crystal, symmetry, system, method, result, observed
A15 Ti3Pt, -, at 3 GPa, r2SCAN+SOC, V/N 15.5 Å3/atom, Ti3Pt (Pm-3n) at ambient pressure: volume 15.91 Å³/atom (diffraction)
AlB3P2As2, "P3m1, trigonal", -1% biaxial strain in the (0001) plane, PBEsol, wavenumber of the lowest-lying optical phonon at the Brillouin zone centre (negative if imaginary) 59.80 cm-1, -
ScNbCo4, "F-43m, cubic", "+2% biaxial strain in the (110) plane, other dimensions held", PET-OMat-S (machine-learned potential), E_strain 12.07 meV/atom; mean in-plane stress (negative in compression) 7.125 GPa, -
ordered Sn0.5Ge0.5, "P-6m2, hexagonal", -0.75% uniaxial strain along [0001], GFN1-xTB (tight binding), E_strain 0.435 meV/atom; σ_uniaxial (tensile > 0) -0.661 GPa, -
AuAlSiSe4, "I-4, tetragonal", -, PET-OMat-S (machine-learned potential), wavenumber of the lowest-lying optical phonon at the Brillouin zone centre (negative if imaginary) 30.15 cm-1, -
Mg3Zn3GeO8, "C2/m, monoclinic", -, PBEsol, K0 153 GPa, -
TaSe2, R-3m, "-2.25% uniaxial strain along [11-20], other dimensions held", r2SCAN+D3(BJ), wavenumber of the lowest-lying optical phonon at the Brillouin zone centre (negative if imaginary) 153.8 cm-1, -
B20 PtAl, "P213, cubic", -, r2SCAN+rVV10, enthalpy of formation -1.09 eV per atom, formation enthalpy -47.95 kcal/mol (298 K)